Simulation summary

According to r2SCAN, trigonal V₂PdAuS₄ (P312) (+1% uniaxial strain along [0001]) has a volume of 16.4 Å³/atom. At the rVV10 level, AuSnBi (R-3m) shows a volume of 30.0 Å³/atom. At the HSE06 level, orthorhombic Na₂SiSe₃ (Cmc2₁) (+1% biaxial strain in the (001) plane) shows a volume of 28.3 Å³/atom. According to r2SCAN+D3(BJ), monoclinic C₁₄H₂₄Si₂ (C2/m) has a volume of 9.5 Å³/atom. Experiment gives C14H24Si2 (C2/m) a volume of 10.27 Å³/atom (173 K, diffraction). At the r2SCAN level, monoclinic molybdenum(III) sulfide (P2₁/m) (+2.25% biaxial strain in the (001) plane) shows a volume of 17.2 Å³/atom. Experimentally, unstrained Mo2S3 (P21/m) has a volume of 16.48 Å³/atom (diffraction). According to PET-OMat-S (machine-learned potential), MnGa2PO8 (Cmmm) has a volume of 9.6 Å³/atom. At the PBEsol level, orthorhombic AgGe₂P₃ (Imm2) shows a volume of 20.7 Å³/atom. According to PBEsol, triclinic AISe (P1) has a volume of 27.4 Å³/atom. In the lab, AgInSe2 (I-42d) shows a volume of 27.00 Å³/atom (diffraction). At the PET-OMat-S (machine-learned potential) level, HfZrSbAs (P-3m1) shows a volume of 22.3 Å³/atom. At the MACE-MPA-0 (machine-learned potential) level, NbCo (Pnma) shows a volume of 14.4 Å³/atom. According to PBEsol, L10 CoPt (P4/mmm) has a volume of 12.9 Å³/atom. Measurements on it find a volume of 13.34 Å³/atom (diffraction). According to HSE06+D3, orthorhombic AtBr₂Cl (Cmc2₁) (remark: doubtful: it relaxed to a cell whose proportions differ from the given one's by over 8%) has a volume of 37.2 Å³/atom. According to PBEsol, FeCu2 (Fmmm) (+1.5% biaxial strain in the (001) plane) (remark: not the ground state) has a volume of 11.3 Å³/atom. According to r2SCAN, orthorhombic Ta₃B₄ (Immm) (-1.2% biaxial strain in the (001) plane) has a volume of 10.2 Å³/atom. Experiment gives unstrained Ta3B4 (Immm) a volume of 10.30 Å³/atom (diffraction). At the PBEsol level, triclinic AlInGa₂PSb₃ (P1) (P1 order with 50% unlike pairs) shows a volume of 27.9 Å³/atom. According to optB88-vdW, NiIr2Si2 (P-3m1) has a volume of 14.0 Å³/atom.